Calculated properties

GeO2 [Pmmn]; HSE06+D3; computed minimum vertical gap between the valence and conduction bands 4.64 eV; ρ 5.70 g/cm^3 [experiment: GeO2 (amorphous, glass): density = 3.65 g/cm³; GeO2 (rutile, P42/mnm): band gap = 4.68 eV (10 K, optical absorption)]
Cd4CsP3 [P4/mmm]; HSE; computed minimum vertical gap between the valence and conduction bands 1.20 eV
Ag3TaSe4 [P-43m]; HSE; computed minimum vertical gap between the valence and conduction bands 2.92 eV
Bi2ZnO6 [P-31m]; HSE; computed minimum vertical gap between the valence and conduction bands 1.16 eV [experiment: Bi2ZnO6 (P42/mnm): band gap = 1.8 eV (approximate, n-type conductor)]
CeSbH [P63/mmc]; HSE; computed minimum vertical gap between the valence and conduction bands 0.77 eV
CaPo [F-43m]; HSE; computed minimum vertical gap between the valence and conduction bands 3.00 eV
cadmium(II) iodide (CdI2) [P21/c]; r2SCAN+rVV10; computed minimum vertical gap between the valence and conduction bands 2.87 eV [experiment: CdI2 (P63mc): smallest direct gap = 3.8 eV (at an unstated temperature, by optical reflectivity, on a single crystal)]
GaTeCl [Pnnm]; HSE; computed minimum vertical gap between the valence and conduction bands 3.15 eV
K2SiTeO6 [R3]; HSE; computed minimum vertical gap between the valence and conduction bands 5.26 eV
BaAg4S3 [R-3c]; HSE; computed minimum vertical gap between the valence and conduction bands 2.13 eV
ScLuLa2O6 [C2/m]; HSE; computed minimum vertical gap between the valence and conduction bands 5.48 eV
SnThF8 [Pm]; HSE; computed minimum vertical gap between the valence and conduction bands 6.58 eV
GaAgTeS [Cc]; HSE; computed minimum vertical gap between the valence and conduction bands 1.63 eV
HgBiO2Cl [P21/m]; HSE; computed minimum vertical gap between the valence and conduction bands 3.26 eV
BeCN2 [Pna21]; r²SCAN; computed minimum vertical gap between the valence and conduction bands 6.20 eV
Tb2TiN2S2 [Cmce]; GGA-PBEsol (remark: 4f levels left out); computed minimum vertical gap between the valence and conduction bands 0.47 eV